First-principles data

1. Bi2SSe2 (space group C2/m): GW (G0W0@r2SCAN) theoretical lowest direct band-gap energy E_dir 1.076 eV
2. Pt3NiS8 (space group R-3m), +2.4% biaxial strain in the (10-10) plane: OFR2 theoretical lowest direct band-gap energy E_dir 0.480 eV
3. CdAl2O4 (space group Imma): r2SCAN+rVV10 theoretical lowest direct band-gap energy E_dir 2.864 eV
4. FrRb2NbTe4 (space group I-42m): HSE06 theoretical lowest direct band-gap energy E_dir 1.863 eV, direction-averaged hole mass mh (harmonic mean) 0.917 m_e
5. Tl2PdF3I (space group Amm2): HSE06 theoretical lowest direct band-gap energy E_dir 2.050 eV
6. C12H4F4Cl2Se2 (space group P-1), -1.5% uniaxial strain along [010]: DSH theoretical lowest direct band-gap energy E_dir 3.963 eV
7. SrPtO3 (space group P6_322), on the lattice of CaPtO3: HSE06 theoretical lowest direct band-gap energy E_dir 4.250 eV, direction-averaged hole mass mh (harmonic mean) 1.879 m_e
8. TiMo2S6 (space group Cm), -1% biaxial strain in the (100) plane: GFN1-xTB (tight binding) theoretical lowest direct band-gap energy E_dir 0.174 eV
9. CTe2 (space group Pbcn): HSEsol theoretical lowest direct band-gap energy E_dir 1.337 eV
10. ordered Sc0.125In0.75Ga0.125N (space group P3m1): SOGGA11-X theoretical lowest direct band-gap energy E_dir 3.007 eV, median of the optical transition energies 8.629 eV
11. Cu2CdGeTe4 (space group I-4), -1.5% biaxial strain in the (001) plane: HSE06 theoretical lowest direct band-gap energy E_dir 0.524 eV
12. AgAlO2 (space group P6_3/mmc), +2.4% biaxial strain in the (11-20) plane: MS0 theoretical lowest direct band-gap energy E_dir 2.596 eV
13. N (space group Immm), at 3 GPa: LDA theoretical lowest direct band-gap energy E_dir 6.715 eV [observed: N2 (Pa-3): optical gap 8.5 eV (film, 6 K, VUV absorption)]
14. P4SO6 (space group P2_1/c), at 2 GPa: HSE06+D3(BJ) theoretical lowest direct band-gap energy E_dir 4.273 eV, direction-averaged hole mass mh (harmonic mean) 0.713 m_e
15. MgHg2Zn3Te6 (space group Pmm2): AM05 theoretical lowest direct band-gap energy E_dir 0.473 eV
16. ordered Pb2Bi2Se2.5Te2.5 (space group Pm), +1.6% biaxial strain in the (001) plane: r2SCAN theoretical lowest direct band-gap energy E_dir 0.762 eV
17. LuInPbCl6 (space group P312): HSE06 theoretical lowest direct band-gap energy E_dir 4.726 eV
18. Rb2K2CdBi2 (space group R-3m): MVS theoretical lowest direct band-gap energy E_dir 1.439 eV
19. KAg2AsO4 (space group I222): PBEsol (remark: doubtful: the gap is so narrow that the bands may be crossed or inverted) theoretical lowest direct band-gap energy E_dir 1.126 eV
20. Ta2O5 (space group P-1), on the lattice of V2O5: M06 theoretical lowest direct band-gap energy E_dir 5.593 eV [observed: unstrained Ta2O5 (Amm2): band gap 4.0 eV (powder, diffuse reflectance)]
21. Cd2Hg4S3Se3 (space group P3m1): HSE06 theoretical lowest direct band-gap energy E_dir 0.375 eV
22. GeSe2 (space group I-42d): evGW@r2SCAN theoretical lowest direct band-gap energy E_dir 3.514 eV [observed: GeSe2 (P21/c): band gap 2.5 eV (crystalline)]
23. wurtz-kesterite Ag2ZnSiS4, -1.5% uniaxial strain along [010]: HSE06 theoretical lowest direct band-gap energy E_dir 3.073 eV, direction-averaged hole mass mh (harmonic mean) 0.865 m_e, strain energy 0.886 meV/atom, tension-positive uniaxial stress -0.832 GPa [observed: unstrained Ag2ZnSiS4 (Pc): optical gap 3.28 eV (at an unstated temperature, by diffuse reflectance spectroscopy)]
24. Sr3Ga2O6 (space group I4/mmm): LAK theoretical lowest direct band-gap energy E_dir 2.714 eV